Task: estimate the r²SCAN result for Zr₅Te₄ (I4/m, no. 87) ((001)-plane biaxial strain: -4.5%).
Answer: a-axis lattice constant 10.37 Å, c-axis lattice parameter 4.029 Å, mass density 7.406 g/cm^3, average distance from each atom to its closest neighbor 2.894 Å, shortest Zr–neighbor distance in the first coordination shell 2.880 Å and longest center-to-vertex distance in the Zr coordination polyhedron 3.129 Å
In experiments on unstrained Zr5Te4 (I4/m), a = 10.766, c = 3.842 Å (293 K, diffraction).

Q: What does evGW0@PBEsol give for Sr₂Ca₂MgCdP₄ (Cm, no. 8)?
A: The calculated smallest direct gap is 2.117 eV.

Task: estimate the MACE-MPA-0 (machine-learned potential) result for RuZrNbN₂ (R3m, no. 160) (uniaxially strained by -1% along [0001]).
Answer: energy difference ΔE with respect to the unstrained lattice 0.956 meV atom⁻¹ and uniaxial stress σ (positive in tension) -2.468 GPa

Q: What does MACE-MPA-0 (machine-learned potential) give for ZrAu₈ (I4/mmm, no. 139)?
A: The min. optical phonon freq. at Γ (imag. as negative) is 47.25 cm⁻¹.

Task: estimate the PBEsol+DMFT result for Ti₄MoCu₃ (P4/mmm, no. 123) (uniaxially strained by -1.6% along [100]).
Answer: calculated band-gap energy 0.00 eV

Q: What does LDA give for BaPbHgO₂Cl₂ (Cm, no. 8) (fixed BaPbHgO₂Br₂ cell)?
A: The m_e* is 0.81 mₑ.

Q: What does HSE06+D3 give for HfOI₂ (R3m, no. 160) (at 0.5 GPa)?
A: The E_onset (α = 10 μm⁻¹) is 3.522 eV, the optical reflectance for 589 nm light is 22.64 %, the index of refraction at 589 nm is 2.807, the imaginary part of the refractive index at 589 nm is 0.145, the index of refraction at 193 nm is 2.219 and the imaginary part of the refractive index at 193 nm is 1.442.

Q: What does TPSS give for Sr₂PtAl (R3m, no. 160) ((0001)-plane biaxial strain: +2.4%)?
A: The electronic DOS in a window of about ±0.2 eV centered on the Fermi energy is 0.852 states/eV per atom and the average band velocity magnitude at E_F is 4.194 10⁵ m/s.

Q: What does GGA-PBEsol give for KScTe4 (P4/nbm)?
A: The electronic DOS in a window of about ±0.4 eV centered on the Fermi energy is 0.294 states/eV per atom, the G_H is 18.41 GPa, the modulus of elasticity (Hill average) is 46.46 GPa, the elastic modulus C11 is 75.25 GPa, the elastic modulus C12 is 47.23 GPa and the elastic modulus C13 is 10.84 GPa.

Q: What does revTPSS give for LuAgSi (P-62m) (+3.38% shear strain between [1-100] and [11-20])?
A: The electronic DOS in a window of about ±0.2 eV centered on the Fermi energy is 0.152 states/eV per atom.

Task: estimate the SevenNet-l3i5 (machine-learned potential) result for CaGeAs₂O₈ (C2/m, no. 12) (remark: without LO-TO splitting).
Answer: maximum zone-center phonon frequency (no LO-TO splitting) 896 cm⁻¹

Task: estimate the MACE-MPA-0 (machine-learned potential) result for Ca2La2CuAgO8 (Amm2).
Answer: atomic volume 13.6 Å³ per atom

Q: What does OFR2 give for CdAu5P (P4/mmm)?
A: The ΔE_f is 0.02 eV atom⁻¹.

Q: What does N12 give for Ti₅Cr₃C₂N₂ (C2, no. 5) (fixed Ti₅Mo₃C₂N₂ cell)?
A: The net magnetic moment μ is 0.17 μB per atom.

Q: What does B3PW91 give for Si₃Ge₅ (R3m, no. 160) ((0001)-plane biaxial strain: -1.5%)?
A: The calculated band-gap energy is 1.37 eV.

Task: estimate the r2SCAN+D3(BJ) result for SnPt₄S₃Se₇ (P3m1, no. 156) ((0001)-plane biaxial strain: -0.75%).
Answer: calculated smallest direct gap 0.775 eV

Q: What does HSE12s give for SrAl₂S₄ (I422, no. 97)?
A: The calculated smallest direct gap is 5.042 eV.

Task: estimate the LDA result for Cr₃GaTiSe₈ (R3m, no. 160) (120° spin configuration).
Answer: calculated band-gap energy 0.27 eV

Task: estimate the r2SCAN-L result for face-centered cubic Ir (applied [110]–[001] shear of +3%).
Answer: electronic DOS in a window of about ±0.2 eV centered on the Fermi energy 0.990 states/eV per atom, average band velocity magnitude at E_F 7.376 10⁵ m/s, energy difference ΔE with respect to the unstrained lattice 10.23 meV atom⁻¹ and τ 7.558 GPa

Q: What does OFR2 give for Mn₅Fe₂Ni₃ (P4/mmm, no. 123)?
A: The electronic DOS in a window of about ±0.2 eV centered on the Fermi energy is 0.708 states/eV per atom, the spin polarisation in the vicinity of the Fermi level is 18.86 % and the maximum local spin moment is 3.577 Bohr magnetons.

Task: estimate the rev-vdW-DF2 result for Zr₃SSe₃Te₂ (Cm, no. 8).
Answer: mass density 5.542 g/cm^3, average distance from each atom to its closest neighbor 2.688 Å, a-axis lattice constant 14.28 Å, b-axis lattice constant 3.794 Å, c-axis lattice parameter 9.231 Å and conventional unit-cell parameter β 107.0 deg

Q: What does LDA give for Sr2FeNbO6 (C2/m) (+2.4% uniaxial strain along [010]) (remark: not the ground state)?
A: The calculated band-gap energy is 0.00 eV.
Measurements on unstrained Sr2FeNbO6 (cubic double perovskite, Fm-3m) find a band gap of 2.06 eV.

Task: estimate the PET-OMat-S (machine-learned potential) result for AlBN₂ (P3m1, no. 156) (ε_biax = +1.5% in the (0001) plane, all other strains zero).
Answer: energy difference ΔE with respect to the unstrained lattice 6.384 meV atom⁻¹ and average in-plane stress (σ_xx + σ_yy)/2 (tensile > 0) 7.909 GPa

Task: estimate the RPA@r2SCAN result for Co₂Ga₃ (P3̄m1, no. 164).
Answer: ΔE_f -0.22 eV atom⁻¹